Computed values

ordered Ta$_{0.5}$Nb$_{0.5}$P [Imm2]
functional: DFT (LDA)
cell volume per atom: 15.3 Å³/atom

C$_3$NbTa$_2$ [Immm], -1.2% uniaxial deformation along [100]
functional: MACE-MPA-0 (machine-learned potential)
cell volume per atom: 11.2 Å³/atom

HfO$_4$V [P$\bar{4}$m2]
functional: MACE-MPA-0+D3(BJ) (machine-learned potential)
cell volume per atom: 10.3 Å³/atom

N$_3$NbTiZr [Imm2]
functional: MACE-MPA-0 (machine-learned potential)
cell volume per atom: 11.0 Å³/atom

tetragonal WSi2 [I4/mmm]
functional: DFT-PBE
cell volume per atom: 13.7 Å³/atom
observed: volume = 13.48 Å³/atom (diffraction)

silver
functional: rev-vdW-DF2
cell volume per atom: 17.2 Å³/atom
observed: volume = 17.05 Å³/atom (293 K, diffraction)

D023 ZrAl3 [I4/mmm]
functional: DFT (LDA)
cell volume per atom: 16.5 Å³/atom
observed: volume = 17.28 Å³/atom (diffraction)

scandium monotelluride [Fm$\bar{3}$m]
functional: DFT-PBEsol
cell volume per atom: 24.3 Å³/atom
observed: ScTe (P63/mmc): volume = 24.71 Å³/atom (293 K, diffraction)

CuIn$_2$Sn [P2$_1$/m]
functional: DFT-PBEsol
cell volume per atom: 21.6 Å³/atom

Al$_2$GaO$_6$Sc [R3], (11$\bar{2}$0) plane strained biaxially by +1.6%
functional: MACE-MPA-0 (machine-learned potential)
cell volume per atom: 10.0 Å³/atom

Ga$_2$InSb$_3$ [P3m1]
functional: DFT-PBE
cell volume per atom: 32.2 Å³/atom

ordered Sn$_{0.5}$Si$_{0.5}$O$_2$ [Cmmm], under 5 GPa
functional: PET-OMAD-S+D3(BJ) (machine-learned potential)
cell volume per atom: 9.6 Å³/atom

ordered EuS$_{0.5}$Te$_{0.5}$ [P4/mmm]
functional: PBEsol+U
cell volume per atom: 30.4 Å³/atom

Cd2TeSe [P-4m2], -1.5% biaxial strain in the (001) plane
functional: bond-order (force field)
cell volume per atom: 30.2 Å³/atom

NaCl-type lanthanum nitride
functional: PET-OMat-S (machine-learned potential)
cell volume per atom: 18.7 Å³/atom
observed: volume = 18.62 Å³/atom (diffraction)

Ag$_3$Rb$_5$ [P3m1]
functional: PET-OMAD-S (machine-learned potential)
cell volume per atom: 54.8 Å³/atom

Cu2ZnSnSe4 [I-42m], +2.4% biaxial strain in the (001) plane
functional: PET-OMat-S+D3(BJ) (machine-learned potential)
cell volume per atom: 23.2 Å³/atom
observed: unstrained Cu2ZnSnSe4 (I-42m): volume = 22.93 Å³/atom (diffraction)

ordered PbS$_{0.5}$Se$_{0.5}$ [P3m1]
functional: DFT-PBEsol
cell volume per atom: 33.3 Å³/atom

HfO$_6$Si$_2$ [C222]
functional: DFT (LDA)
cell volume per atom: 16.5 Å³/atom

O$_5$SnW [I4mm], under 3 GPa
functional: DFT (LDA)
cell volume per atom: 17.7 Å³/atom

ordered Ga$_{0.5}$Al$_{0.5}$N [P3m1]
functional: DFT-PBEsol
cell volume per atom: 10.9 Å³/atom

AsCaSY [P4/mmm]
functional: SevenNet-0 (machine-learned potential)
cell volume per atom: 24.1 Å³/atom

ordered Ga$_{0.5}$Al$_{0.5}$Sb [C2/m], (001) plane strained biaxially by -1%
functional: PET-OMAD-S (machine-learned potential)
cell volume per atom: 22.5 Å³/atom

CoCuTe$_3$ [C2/m], (001) plane strained biaxially by -1%
functional: rev-vdW-DF2
cell volume per atom: 21.8 Å³/atom

ordered In$_{0.5}$Ga$_{0.5}$P$_{0.5}$Sb$_{0.5}$ [R3m]
functional: DFT-PBEsol
cell volume per atom: 26.9 Å³/atom

Mo$_2$N$_5$Si$_2$V [R3m]
functional: DFT-PBEsol
cell volume per atom: 8.7 Å³/atom

GaP$_2$Y [P3m1]
functional: MACE-MPA-0 (machine-learned potential)
cell volume per atom: 25.9 Å³/atom

O$_8$ScTa$_2$Y [P2], (010) plane strained biaxially by +0.75%
functional: DFT-r2SCAN
cell volume per atom: 12.3 Å³/atom

BePbS$_2$ [P3m1]
functional: MACE-MPA-0 (machine-learned potential)
remark: doubtful: it relaxed to a cell whose proportions differ from the given one's by over 8%
cell volume per atom: 22.6 Å³/atom

27R-SiC [R3m]
functional: SevenNet-l3i5 (machine-learned potential)
cell volume per atom: 10.5 Å³/atom
observed: volume = 10.34 Å³/atom (27-layer polytype, diffraction)

CrN$_3$Sr$_2$ [P$\bar{1}$], under 12 GPa
functional: PET-OMat-S (machine-learned potential)
cell volume per atom: 14.2 Å³/atom
observed: CrN3Sr2 (P-1) at ambient pressure: volume = 15.60 Å³/atom (173 K, diffraction)

BaBiBrO$_2$ [I4mm], -2% uniaxial deformation along [110]
functional: DFT-PBEsol
cell volume per atom: 22.0 Å³/atom